First-principles data

KCu4S3 [P4/mmm] by r²SCAN → calculated energy gap 0.00 eV; vs observed: band gap 0 eV (metallic, no gap)